Simulation summary

## GeO [Imm2]
optPBE-vdW results
calculated direct band gap: 2.658 eV

## RbIF2 [C2/m]
r²SCAN results
calculated band gap Eg: 2.55 eV

## Cs5AuSOSe [P4mm]
GGA-PBEsol results
remark: doubtful: the cell and its end members may not have kept one structure
Cs5AuO2Se–Cs5AuS2Se mixing energy (P4/mmm endmembers as reference): -7.435 meV/atom

## WMoIrAl [F-43m]
HSE results
calculated band gap Eg: 0.00 eV

## In3Al2P2As3 [Imm2], +3% [100]/[001] shear strain
LAK results
calculated band gap Eg: 1.58 eV

## Zr2SnS2Se4 [P3m1]
TASK results
average electron effective mass: 0.50 m0

## WMoGe2Si2 [Cm]
SevenNet-0 (machine-learned potential) results
volume: 14.6 Å³/atom

## CaAg3Ga2 [Cmmm]
PET-OMAD-S (machine-learned potential) results
heat of formation: -0.28 eV atom⁻¹

## CeTeH [P63/mmc]
PBEsol+SOC results
DOS near EF (about ±0.2 eV): 2.380 states/eV per atom
maximum site-projected spin moment: 0.851 μB
max. abs. orbital moment on a single atom: 0.861 μB

## Fe3Ni5 [P2/m]
HISS results
remark: doubtful: it relaxed to a cell whose proportions differ from the given one's by over 8%
magnetic moment: 1.70 μ_B/atom

## ZnVO3 [Cmcm]
GGA-PBEsol results
heat of formation: -2.01 eV atom⁻¹

## Ba2LaNbO6 [C2/m], uniaxial [100] strain of +2%
r²SCAN results
strain energy: 3.074 meV/atom
uniaxial stress σ (positive in tension): 2.985 GPa

## B2 RuAl [Pm-3m]
TM results
volume: 13.2 Å³/atom
experimental value: volume = 13.39 Å³/atom (diffraction)

## Sr3PbS4 [P4/mmm]
GGA-PBEsol results
softest optical mode frequency at q = 0 (negative if unstable): 43.04 cm⁻¹
mean high-frequency relative permittivity: 7.063
directionally averaged long-wavelength refractive index: 2.658

## FeAlGa [Fdd2]
LDA results
calculated band gap Eg: 0.16 eV

## ZrTa2Ga4 [I4/mmm]
SCAN+rVV10 results
volume: 16.6 Å³/atom

## Cd2ZnTe3 [P3m1]
GGA-PBEsol results
remark: without LO-TO splitting
top zone-centre optical mode: 180 cm⁻¹

## ordered Sn0.25Ge1.75Pb [P3m1]
GGA-PBEsol results
softest optical mode frequency at q = 0 (negative if unstable): 15.87 cm⁻¹

## Sr2ZnGa3 [Pmm2]
SCAN results
calculated band gap Eg: 0.00 eV

## TaMo3 [P4/nmm]
HSE results
volume: 16.0 Å³/atom

## ordered Mg0.5Hg0.5Te [R3m], at the lattice parameters of MgCdTe2
r²SCAN results
average nearest-neighbor distance: 2.808 Å
mean distance between the mercury site and the 4 closest atoms: 2.841 Å

## V3Pd2 [I4/mmm]
PET-OMat-S (machine-learned potential) results
heat of formation: -0.21 eV atom⁻¹

## fluorite-type SrCl2
r²SCAN results
volume: 28.5 Å³/atom
experimental value: volume = 28.30 Å³/atom (diffraction)

## Ba2HfFeO6 [Fm-3m]
PET-OMat-S (machine-learned potential) results
volume: 14.1 Å³/atom

## Pd2AuZn3 [P4/mmm], +1% isotropic strain within the (001) plane
PET-OMAD-S (machine-learned potential) results
remark: without LO-TO splitting
top zone-centre optical mode: 201 cm⁻¹

## ordered Na1.25Li0.75S [Pm]
r2SCAN+D3(BJ)-ATM results
remark: doubtful: the cell and its end members may not have kept one structure
Li2S–Na2S mixing energy (Pnma endmembers as reference): 3.575 meV/atom

## Ba2PtO4 [Cmmm]
GGA-PBEsol results
remark: doubtful: two programs disagree under PBEsol
heat of formation: -1.83 eV atom⁻¹

## Tl4SbAsBi2 [I-4]
r2SCAN+SOC results
heat of formation: 0.10 eV atom⁻¹

## KPS3 [Immm]
GGA-PBEsol results
heat of formation: -0.69 eV atom⁻¹

## Bi2WO6 [Aea2]
r2SCAN+SOC results
volume: 14.0 Å³/atom
experimental value: Bi2WO6 (Pca21): volume = 13.53 Å³/atom (296 K, diffraction)

## Ba2CN2Br2 [C2/m], -0.5% biaxial strain in the (001) plane
GGA-PBEsol results
softest optical mode frequency at q = 0 (negative if unstable): 60.54 cm⁻¹
mean high-frequency relative permittivity: 3.504
directionally averaged long-wavelength refractive index: 1.872

## chalcopyrite BeGeN2, +0.8% isotropic strain within the (100) plane
HSE results
calculated band gap Eg: 4.34 eV
experimental value: unstrained BeGeN2 (Pmc21): band gap = 4.9 eV (powder, diffuse reflectance)